Computed values

[HSE06] SrTa2O6 in Pnma: formation energy from the elements = -3.12 eV per atom
[r2SCAN] ZrPt in Cmcm, #63: formation energy from the elements = -1.21 eV per atom [measured: formation enthalpy -190 kJ/mol]
[LDA] CsCl-type CsBr in Pm3̄m, #221: orientation-averaged shear modulus G = 12.2 GPa, isotropic modulus of elasticity E = 30.7 GPa, isotropic Poisson's ratio = 0.258, second-order elastic constant C11 = 36.8 GPa, second-order elastic constant C12 = 13.4 GPa, second-order elastic constant C13 = 13.4 GPa [measured: shear modulus 8.85 GPa (CsCl structure, polycrystal, 298 K, Voigt-Reuss-Hill average of single-crystal constants, from single-crystal elastic constants), Young's modulus 22 GPa, Poisson's ratio 0.257 (polycrystal, 300 K, Hill average computed from single-crystal elastic constants), C11 31 GPa (CsCl structure, single crystal, 298 K, adiabatic, ultrasonic), C12 8.4 GPa (CsCl structure, single crystal, 298 K, adiabatic, ultrasonic)]
[revPBE+D3] BaDy2CuO5 in Pnma (remark: of the electrons alone, at long wavelengths): real part of the refractive index = 2.53, birefringence Δn = 0.496
[BEEF-vdW] gadolinium orthoferrite (GdFeO₃) (remark: in its own antiferromagnetic order): net spin moment = 0.00 μB per atom [measured: saturation moment per atom 0.0098 μB (orthoferrite, in a saturating field, weak ferromagnetic moment of canted antiferromagnet)]
[vdW-DF-cx] IrSe₂ in Pnma, #62: a = 21.004 Å, b-axis length = 3.765 Å, c lattice constant = 5.954 Å [measured: a = 20.94, b = 3.74, c = 5.93 Å (diffraction, on the paper's own axes)]
[r2SCANh] Zn₂MoO₄(TeO₃) in P2₁, #4: calculated Eg (direct) = 4.69 eV
[revPBE+D3] hcp Dy in P6₃/mmc, #194: cell volume per atom = 30.1 Å³ per atom [measured: volume 31.52 Å³/atom (diffraction)]
[r2SCAN] orthorhombic InVO₄: second-order elastic constant C33 = 151 GPa, second-order elastic constant C44 = 49.0 GPa, second-order elastic constant C66 = 36.6 GPa
[PBEsol] LiBH₄ in Pnma, #62: formation energy from the elements = -0.34 eV per atom [measured: formation enthalpy -190.8 kJ/mol (298 K)]
[PBE] perovskite PrScO₃: formation energy from the elements = -3.45 eV per atom
[revTPSS] C14 HfMn2 in P63/mmc: net spin moment = 0.39 μB per atom
[HSE06+D3] CrBr3 in R-3 (remark: D3 may have made this false): highest Γ-point phonon frequency including LO-TO splitting = 328 cm-1
[PBE+U] EuMnO3 in Pnma: cell volume per atom = 11.9 Å³ per atom [measured: volume 11.67 Å³/atom (diffraction)]
[LAK] rhombohedral BiI3 in R-3, on the r2SCAN+rVV10 structure: calculated Eg (direct) = 2.88 eV [measured: smallest direct gap 1.96 eV (single crystal, spectroscopic ellipsometry)]
[LDA] rock-salt SrS in Fm-3m: ε(0) = 11.3 [measured: static permittivity 9.4]
[r2SCAN+U] wolframite-type MnMoO4 in P2/c: a = 4.803 Å, b-axis length = 5.765 Å, c lattice constant = 4.958 Å, β = 90.62 deg
[G0W0 and the Wannier-Mott model, for the lowest exciton, which may be dark or indirect] Ba₂In₂Se₅ in Pbca, #61, at the r2SCAN+rVV10 geometry (remark: with the binding by the Wannier–Mott model): calculated optical bandgap = 2.76 eV
[RPBE] C15 TaV₂ in Fd3̄m, #227: net spin moment = 0.00 μB per atom
[HSE06 with spin-orbit coupling] wurtzite-stannite Cu₂CdGeS₄ in Pmn2₁, #31, single point on the r2SCAN geometry: calculated electronic band gap = 1.67 eV [measured: band gap 2.05 eV (orthorhombic wurtzite-like, quoted from earlier experiment)]
[RPBE] LiNbO3-type LiTaO₃: cell volume per atom = 11.2 Å³ per atom [measured: volume 10.56 Å³/atom (diffraction)]
[HSE06] InI in Cmcm: calculated Eg (direct) = 1.86 eV
[vdW-DF3-opt2] Bi3(TeO6)(BO3) in P63: a = 8.844 Å, c lattice constant = 5.797 Å [measured: a = 8.751, c = 5.898 Å (293 K, diffraction)]
[HSEsol] spinel ZnGa₂O₄ (remark: without LO-TO splitting): top zone-centre optical mode = 732 cm-1 [measured: highest zone-centre phonon 714 cm⁻¹ (Raman)]